Computed values

Calculations on orthorhombic Ga4P3As (space group Amm2, #38) with PET-OMat-S (machine-learned potential) yield a volume of 21.6 Å³ per atom.

With MACE-MPA-0 (machine-learned potential), we obtain for monoclinic Pb3CdTe2Se2 (space group P2_1/m, #11) (superlattice, 2/2 stacking) a volume of 31.1 Å³ per atom.

With r2SCAN, we obtain for rhombohedral LiBiTi2O6 (space group R3, #146) a volume of 11.4 Å³ per atom.

With PBEsol, we obtain for monoclinic InGaAl2P4 (space group Pm, #6) (superlattice, 1/1 stacking) a volume of 21.5 Å³ per atom.

With PBE+rVV10L, we obtain for tetragonal Li4TiS4 (space group I-42m, #121) a volume of 20.2 Å³ per atom.

With MACE-MPA-0 (machine-learned potential), we obtain for HfZrC2 (space group P-6m2) a volume of 12.8 Å³ per atom.

Calculations on 2H-CuGaO2 with PBEsol yield a volume of 10.9 Å³ per atom. When CuGaO2 (R-3m) is measured, the volume is 11.32 Å³/atom (diffraction).

Calculations on trigonal CdHgSe2 (space group P3m1, #156) (superlattice, 4/4 stacking) with Stillinger-Weber (force field) yield a volume of 27.9 Å³ per atom.

With PET-OMAD-S (machine-learned potential), we obtain for A15 Nb3Ga (space group Pm-3n, #223) a volume of 16.8 Å³ per atom. Measurements on it find a volume of 17.21 Å³/atom (diffraction).

Calculations on orthorhombic HfZrAlAsTe2 (space group Pmm2, #25) (superlattice, 1/1 stacking) with PBE yield a volume of 23.1 Å³ per atom.

With PBEsol, we obtain for orthorhombic Mo2PtAg (space group Pmm2, #25) a volume of 15.3 Å³ per atom.

Calculations on trigonal CdMnS2 (space group P3m1, #156) with LDA yield a volume of 22.1 Å³ per atom.

With MACE-MPA-0 (machine-learned potential), we obtain for monoclinic YTaSiGe (space group Pc, #7) (superlattice, 2/2 stacking) a volume of 18.6 Å³ per atom.

With SevenNet-0 (machine-learned potential), we obtain for monoclinic ZrSnGeSiO8 (space group Pm, #6) (superlattice, 1/1 stacking) a volume of 10.8 Å³ per atom.

Calculations on LiAgGa2O4 (space group P3m1) (2 + 2 superlattice) with SevenNet-0 (machine-learned potential) yield a volume of 12.7 Å³ per atom.

Calculations on Hg2SeS (space group P3m1) with Stillinger-Weber (force field) yield a volume of 26.6 Å³ per atom.